Simulation summary

PdSbS [P2_13, cubic] (on the lattice of NiSbS) was studied in PBEsol, where its mean density of states in a window of roughly ±0.4 eV centred on E_F equals 0.361 states/eV per atom. Al4WTa [P4/mmm, tetragonal] was studied in PET-MAD-S 1.6 (machine-learned potential) (remark: without LO-TO splitting), where its highest optical phonon frequency at Γ equals 372 cm⁻¹. Within r²SCAN, L10 PtPd (remark: doubtful: the average over energy may be far from the value at the Fermi level itself, and can even change the other way) is found to have a mean density of states in a window of roughly ±0.4 eV centred on E_F of 1.487 states/eV per atom. Within PBEsol, InGaN2 [R3m] (+1.5% uniaxial strain along [0001]) is found to have a Debye characteristic temperature from elastic data of 458.9 K. Within LDA (VWN), Pt2Ti [Cmmm, orthorhombic] is found to have a calculated bandgap energy of 0.00 eV. Within PBEsol, AgIrW2 [Pmm2, orthorhombic] is found to have a lowest zone-center optical phonon frequency (negative if imaginary) of 87.25 cm⁻¹, an electron-phonon coupling constant λ of 0.630 and an electron mean free path at 300 K of 4.471 nm. V3Ge [Pm-3n, cubic] (on the lattice of V3Sn) was studied in PBE, where its mean density of states in a window of roughly ±0.2 eV centred on E_F equals 1.502 states/eV per atom. When unstrained GaCaSiH (P3m1) is measured, the volume is 17.26 Å³/atom (diffraction). Within r²SCAN, GaCaSiH [P3m1, trigonal] (+3% biaxial strain in the (0001) plane) is found to have an atomic volume of 17.8 Å³ per atom. chalcopyrite NaPN2 (+4.5% biaxial strain in the (001) plane, other dimensions held) was studied in PBEsol, where its mean nearest-neighbour distance equals 1.893 angstrom, its minimum distance from P to its nearest neighbors equals 1.672 angstrom and its distance from phosphorus to the furthest atom in its first coordination sphere equals 1.672 angstrom. Within rev-vdW-DF2, Rb2Sb2Al2O7 [P-3m1] (on the lattice of K2Sb2Al2O7) (remark: doubtful) is found to have an orientationally averaged effective hole mass (harmonic average) of 1.896 mₑ. InAgAu2 [P3m1, trigonal] was studied in PBEsol, where its average Fermi velocity equals 10.32 10⁵ m/s, its Voigt–Reuss–Hill shear modulus equals 19.57 GPa, its Young's modulus E in the Hill approximation equals 55.51 GPa, its elastic constant C11 equals 122.0 GPa, its elastic constant C12 equals 99.36 GPa and its elastic constant C13 equals 107.7 GPa. Experimentally, AlAs (F-43m) at ambient pressure has a band gap of 2.16 eV (approximate). Within r²SCAN, AlAs (at 4 GPa) is found to have a calculated bandgap energy of 1.73 eV.